Simulation summary

compound & space group & case & theory & remark & result & lab value \\
\hline
pyrite-type MnSe$_2$ & #205 & - & r2SCAN & - & cohesive energy 3.39 eV per atom & - \\
monoclinic AsCs$_3$Nb$_2$Se$_{11}$ & #9 & - & BEEF-vdW & - & volume 35.0 Å³ per atom & volume = 31.08 Å³/atom (diffraction) \\
tetragonal EuGe$_3$Ir & #107 & - & HSE06 & - & elastic constant C33 172 GPa; elastic constant C44 42.2 GPa; elastic constant C66 45.8 GPa & - \\
smithsonite (ZnCO3) & R-3c & - & revTPSS & - & elastic constant C33 150 GPa; elastic constant C44 43.4 GPa; elastic constant C66 70.5 GPa & - \\
CsCl-type AgMg & - & - & rev-vdW-DF2 & - & bulk modulus 68 GPa & bulk modulus = 64.8 GPa (beta', single crystal, 350 K, from single-crystal elastic constants) \\
orthorhombic LiMgO$_4$V & #63 & - & PBE+U & - & formation energy -2.65 eV per atom & - \\
wolframite-type MgMoO$_4$ & #13 & - & revPBE+D3 & - & static dielectric constant 15.2 & MgMoO4 (C2/m): static permittivity = 7 (polycrystal, microwave measurement) \\
orthorhombic B$_6$Na$_3$O$_{13}$V & #19 & - & B3LYP & it relaxed far from the starting structure & calculated least direct gap 5.57 eV & - \\
orthorhombic BrSSb & #62 & - & HSEsol & - & calculated least direct gap 2.46 eV & band gap = 2.2 eV \\
alpha-Sn & - & - & PET-OMAD, harmonic, on a structure that the potential relaxed and DFT didn't & without LO-TO splitting & highest zone-center phonon 183 cm⁻¹ & Sn (alpha-Sn, diamond structure, Fd-3m): highest zone-centre phonon = 197 cm⁻¹ (film, Raman spectroscopy) \\
tetragonal IKO$_4$ & #88 & - & LDA & - & static dielectric constant 6.6 & static permittivity = 5.09 (scheelite structure, polycrystal, 298 K) \\
monoclinic O$_{11}$Pr$_2$Te$_4$ & #15 & - & HSE06+D3 & - & volume 15.0 Å³ per atom & volume = 14.89 Å³/atom (diffraction) \\
LaPdBi & F-43m & - & MS2 & - & bulk modulus 79 GPa & - \\
antifluorite Na$_2$O & - & - & r²SCAN+D3 & - & calculated band gap 2.73 eV & - \\
NaCl-type SY & - & - & BLYP & - & longitudinal speed of sound 5.48 km/s; transverse speed of sound 2.91 km/s; Debye temperature 328 K & longitudinal speed of sound = 5794 m/s (NaCl type, polycrystal), transverse speed of sound = 3.181 km/s (single crystal, isotropic average of ultrasonic single-crystal elastic constants), Debye temperature = 370 K (from elastic constants, calculated from measured sound velocities, sound velocity) \\
orthorhombic GdS$_3$Sc & #62 & at the r2SCAN geometry & r²SCANh & - & calculated least direct gap 2.84 eV & band gap = 2.1 eV (optical band gap) \\
tetragonal Rh$_2$SnV & #139 & - & r²SCAN+D3 & - & volume 15.0 Å³ per atom & volume = 15.04 Å³/atom (diffraction) \\
YPtSb & F-43m & - & HSE06+D3 & - & lattice constant a 6.460 Å & a = 6.516 Å (diffraction) \\
monoclinic Cl$_5$Ta & #12 & - & revTPSS & it relaxed far from the starting structure & lattice constant a 21.858 Å; lattice constant b 19.844 Å; lattice constant c 7.153 Å; cell angle β 91.39 degrees & - \\
chalcopyrite AgGaSe2 & I-42d & on the r2SCAN structure & r²SCAN0 & - & calculated least direct gap 2.31 eV & band gap = 1.83 eV \\
C40 Si$_2$Ta & #181 & - & LAK & - & volume 14.6 Å³ per atom & volume = 14.47 Å³/atom (diffraction) \\
filled skutterudite EuOs$_4$Sb$_{12}$ & - & - & HSE06+D3 & - & spin moment of Eu 6.96 μB; spin moment of Os 0.00 μB & - \\
tetragonal MnO$_4$Pb$_2$ & #114 & DFT+U geometry obtained with the r2SCAN functional & HSE06 & - & calculated least direct gap 2.69 eV & - \\
orthorhombic BiClO$_2$Pb & #63 & - & r2SCAN & - & volume 19.8 Å³ per atom & volume = 19.49 Å³/atom (diffraction) \\
RhSb3 & Im-3 & - & r2SCAN & - & lattice constant a 9.316 Å & a = 9.232 Å (CoAs3 type) \\
tetragonal BaFeO$_{10}$Si$_4$ & #130 & - & vdW-DF2 & - & lattice constant a 7.654 Å; lattice constant c 16.497 Å & a = 7.516, c = 16.077 Å (gillespite) \\
B2 NiTi & #221 & - & revPBE+D3 & - & spin moment of Ti 0.00 μB; spin moment of Ni 0.00 μB & - \\
tetragonal HoO$_4$V & #141 & - & revTPSS & - & isotropic shear modulus 51.1 GPa; isotropic Young's modulus 136 GPa; isotropic Poisson's ratio 0.334; elastic constant C11 247 GPa; elastic constant C12 49.0 GPa; elastic constant C13 85.9 GPa & C11 = 246.4 GPa \\
α-Zr & P63/mmc & - & rev-vdW-DF2 & - & isotropic shear modulus 32.6 GPa; isotropic Young's modulus 88.1 GPa; isotropic Poisson's ratio 0.350; elastic constant C11 147 GPa; elastic constant C12 67.8 GPa; elastic constant C13 70.7 GPa & shear modulus = 34.1 GPa (298 K), Young's modulus = 96.5 GPa (297 K, crystal bar), Poisson's ratio = 0.35 (α), C11 = 144 GPa, C12 = 72.8 GPa (hcp, single crystal, 298 K), C13 = 65 GPa (hexagonal, single crystal, 298 K) \\
D03-ordered AlFe$_3$ & - & - & MS2 & - & bulk modulus 179 GPa & bulk modulus = 147 GPa (sound velocities) \\
o-C$_3$Fe$_7$ & #62 & - & PBE & - & bulk modulus 244 GPa & C3Fe7 (hexagonal, ferromagnetic, P63mc): bulk modulus = 186 GPa (300 K, powder XRD in diamond-anvil cell) \\
rock-salt CNb & #225 & - & revTPSS & - & formation energy -0.66 eV per atom & formation enthalpy = -140.6 kJ/mol (fcc, 298 K) \\